With PET-OMat-S (machine-learned potential), we obtain for Zr3CN (space group R3m) a formation energy of -1.15 eV per atom. Calculations on TiGaAl2Sb2As2 (space group Pmm2) (4 + 4 superlattice) with PET-OMat-S (machine-learned potential) yield a formation energy of -0.17 eV per atom. With PBEsol, we obtain for CaCdAsH (space group P4/mmm) (2 + 2 superlattice) a formation energy of -0.32 eV per atom. With r²SCAN+D3(BJ), we obtain for AlAsS2Se2 (space group P-4) (remark: doubtful: it includes the strain energy of another functional's geometry) a formation energy of -0.47 eV per atom. Calculations on Mo2Co3Pt3 (space group P-4m2) with r2SCAN (remark: doubtful: it includes the strain energy of another functional's geometry) yield a formation energy of -0.03 eV per atom. Calculations on CdHgZnSe3 (space group P3m1) with PBEsol yield a formation energy of -0.45 eV per atom. Calculations on In3Ga3P2As2Sb2 (space group Pmm2) (1 + 1 superlattice) with PBEsol yield a formation energy of -0.16 eV per atom. With PBE, we obtain for Cu4CoNiSn2 (space group Amm2) (1 + 1 superlattice) a formation energy of 0.00 eV per atom. Calculations on TiMoSSe2Te (space group Pm) (2 + 2 superlattice) with LDA (remark: doubtful: it includes the strain energy of another functional's geometry) yield a formation energy of -0.83 eV per atom. Calculations on a nanosheet of SnZnTe2 with PBEsol+D3(BJ) (remark: doubtful: it includes the strain energy of another functional's geometry) yield a formation energy of 0.01 eV per atom. Calculations on V4C2AsP (space group P-3m1) (2 + 2 superlattice) with PBEsol yield a formation energy of -0.71 eV per atom. Calculations on NbPbS2 (space group P6_3/mmc) with PET-OMAD-S (machine-learned potential) yield a formation energy of -0.98 eV per atom. With PBEsol, we obtain for Bi2ScAlO6 (space group R3) (1 + 1 superlattice) a formation energy of -2.33 eV per atom. With PBE, we obtain for ordered HgSe0.5Te0.5 (space group P3m1) a formation energy of -0.16 eV per atom. Calculations on IrPd (space group Pmmm) (3 + 3 superlattice) with PBE (remark: doubtful: it includes the strain energy of another functional's geometry) yield a formation energy of 0.08 eV per atom. With PBEsol, we obtain for TiAlW4 (space group Cmmm) (1 + 1 superlattice) a formation energy of -0.01 eV per atom. With SCAN, we obtain for InGaPAs (space group Pmm2) (remark: doubtful: it includes the strain energy of another functional's geometry) a formation energy of -0.35 eV per atom. Calculations on C11b molybdenum disilicide with PET-OMAD-S (machine-learned potential) yield a formation energy of -0.60 eV per atom. Experimentally, it has a formation enthalpy of -131 kJ/mol (298 K, thermochemical tables). With PBEsol, we obtain for Mn3Fe3SnGe (space group P-6m2) (1 + 1 superlattice) a formation energy of 0.01 eV per atom. Calculations on vacancy-ordered double perovskite cesium hexachlorostannate (space group Fm-3m) with r2SCAN yield a formation energy of -1.78 eV per atom. Calculations on niobium phosphide (NbP) (space group I4_1md) with r2SCAN yield a formation energy of -1.07 eV per atom. With PET-OMat-S (machine-learned potential), we obtain for TiMoN2 (space group P-6m2) a formation energy of -1.09 eV per atom. With LDA, we obtain for PdPtGeSi (space group Pm) (1 + 1 superlattice) (remark: doubtful: it includes the strain energy of another functional's geometry) a formation energy of -0.61 eV per atom. Calculations on HfZr2MoN4 (space group Cm) with PBEsol yield a formation energy of -1.32 eV per atom.